Simulation summary

| Compound | Symmetry | Case | Functional | Remark | Result | lab value |
|---|---|---|---|---|---|---|
| (210) CuAu-type InGaP2 surface | - | - | DFT (r2SCAN) | - | E_surf 0.92 J/m² | - |
| Sc8O | P-3m1, No. 164 | - | DFT (r2SCAN) | - | r2SCAN full-QHA average linear CTE at 300 K 11.6 ppm/°C; proportion of the positive part of the thermal expansion coefficient α at 300 K cancelled by phonons with Grüneisen parameter γ < 0, from the r2SCAN functional 0.00 % | - |
| GeSi4 | Pnma, No. 62 | - | HSE06+D3 | - | average volume per atom 20.0 A^3/atom | - |
| MnGe5Te6Se | R3m, No. 160 | - | DFT (r2SCAN) | the magnetic order is undecided | energy of the lowest non-ferromagnetic order relative to the ferromagnetic state -1 meV per magnetic atom | - |
| Sc3Mg10N2 | R-3m, No. 166 | - | DFT (r2SCAN) | - | shear modulus G 32 GPa; Young modulus 82 GPa | - |
| V2CrMnSi | R3m, No. 160 | - | DFT (r2SCAN) | - | formation energy from the elements -0.39 eV atom⁻¹ | - |
| HfTaAs2 | P-6m2, No. 187 | - | r²SCAN, with independent particles | - | k (film, λ = 193 nm) 2.56; film refractive index at 193 nm 2.26; absorber thickness for OD = 3 at λ = 193 nm 40 nm | - |
| Li6La3Bi3Te4O24 | I4_132, No. 214 | - | DFT (r2SCAN) | - | bulk elastic modulus 115 GPa | - |
| Al3Si10P3 | Pmm2, No. 25 | - | r²SCAN+rVV10 | - | shear modulus G 60 GPa; Young modulus 149 GPa | - |
| KCoO2 | P4/nmm, No. 129 | - | r²SCAN+U+rVV10 | the magnetic order is undecided | largest atom-resolved magnetic moment 2.68 Bohr magnetons; saturation magnetisation μ_0M_s 0.00 T | - |
| MgAuAl | P4/nmm | (111) surface | DFT (r2SCAN) | - | E_surf 0.78 J/m² | - |
| HfAl3C3 | P6_3/mmc, No. 194 | - | DFT (r2SCAN) | - | difference in reflectivity between polarization directions at a wavelength of 633 nm 31 points; imaginary part of the interband dielectric function averaged over 800–2500 nm 0.1; mean absorption cross section per unit volume of a small sphere in water at wavelengths from 700 to 1350 nm 20.3 μm² per μm³; mean absorption cross section per unit volume of a small sphere in water at wavelengths from 400 to 700 nm 7.1 μm² per μm³ | - |
| K2ThCl6 | Cmcm, No. 63 | spin polarization neglected | r²SCAN+rVV10 | - | formation energy from the elements -2.50 eV atom⁻¹ | - |
| CaCo2Sb2O8 | Cmce, No. 64 | - | r²SCAN+U | - | formation energy from the elements -1.70 eV atom⁻¹ | - |
| Ba16InGa7Nb8O48 | Fm-3m | - | DFT (r2SCAN) | - | shear modulus G 91 GPa; Young modulus 232 GPa | - |
| NaAlGeO4 | Pnma | - | hybrid DFT (HSE06) | - | average volume per atom 9.4 A^3/atom | - |
| (11-20) GaAl3As4 surface | P6_3mc, No. 186 | - | r²SCAN+rVV10 | - | E_surf 0.92 J/m² | - |
| Na4Li2GeSbS2 | I4/mmm, No. 139 | - | DFT (r2SCAN) | - | average volume per atom 20.7 A^3/atom | - |
| RuRhAl4 | P4/mmm, No. 123 | - | DFT (r2SCAN) | - | bulk elastic modulus 177 GPa | - |
| AgCdTiNbO6 | R3, No. 146 | - | HSE06, of the electrons alone, at long wavelengths | - | optical anisotropy Δn 0.133; refractive index (RI) 2.289 | - |
| Sr2BeAl | R3m, No. 160 | - | r²SCAN+rVV10 | - | crystal density 2.63 g/cc; E_hull (compound itself excluded from the hull) 161 meV/atom; cohesive energy per atom 2.87 eV atom⁻¹; density of states at the Fermi level 0.60 per eV per atom | - |
| Y3ScO6 | R-3, No. 148 | - | DFT (r2SCAN) | - | formation energy from the elements -3.87 eV atom⁻¹ | - |
| PtGeS | Pca2_1, No. 29 | - | r²SCAN+rVV10 | - | average volume per atom 16.9 A^3/atom | - |
| AsP | P3m1, No. 156 | - | hybrid DFT (HSE06) | - | calculated band gap 0.29 eV | AsP (alloy, Cmce): band gap 0.23 eV (FTIR absorption) |
| Li2V2SeS3 | Pmc2_1, No. 26 | - | r²SCAN+rVV10 | - | largest atom-resolved magnetic moment 1.27 Bohr magnetons; saturation magnetisation μ_0M_s 0.00 T | - |
| YWB4 | P6/mmm | - | DFT (r2SCAN) | - | shear modulus G 209 GPa; Young modulus 487 GPa | - |
| Rb2BrCl5 | R-3m | - | hybrid DFT (HSE06) | - | calculated band gap 3.55 eV | - |
| 2H-WS2 | P63/mmc | temperature: 300 | r²SCAN+rVV10 | - | largest eigenvalue of κ_lat (r2SCAN, phonon BTE, T = 300 K) 201.76 W/(m·K); κL (avg., isotopically pure, 300 K, r2SCAN-BTE) 185.79 W/(m·K); relative weight of four-phonon processes in the scattering of heat-conducting phonons at 300 K (r2SCAN Boltzmann transport) 4.4 %; MFP below which phonons contribute 50% of κ_lat at 300 K (r²SCAN, BTE) 371.0 nm; BTE-calculated LTC along the a axis at 300 K using r2SCAN 201.76 W/(m·K); lattice thermal conductivity along the b axis at 300 K (BTE, r2SCAN) 201.76 W/(m·K) | thermal conductivity 124 W/(m K) (in the basal plane, 295 K) |
| Bi4Sc2In6Ga4O21 | Cm | - | DFT (r2SCAN) | - | plasma energy (minimum over polarisation directions) 0.14 eV; ωp,mid/ωp,max (principal values) 0.99; fraction of incident solar radiation absorbed by a flat surface 57 %; luminous transmittance in daylight (10 nm film) 78 %; −Re(ε)/Im(ε) at a wavelength of 633 nm 0.00; R(633 nm) 7 % | - |
| Sn5P12S5 | P2_1, No. 4 | - | r²SCAN+rVV10 | - | shear modulus G 16 GPa; Young modulus 41 GPa | - |
| CeFeCoNi3 | P-6m2, No. 187 | - | DFT (r2SCAN) | - | largest atom-resolved magnetic moment 2.84 Bohr magnetons; saturation magnetisation μ_0M_s 0.62 T; magnitude of the spin polarisation P at the Fermi energy 72 % | - |
| RuIr2ZnGa2Ge2 | Pnna | - | DFT (r2SCAN) | - | formation energy from the elements -0.37 eV atom⁻¹ | - |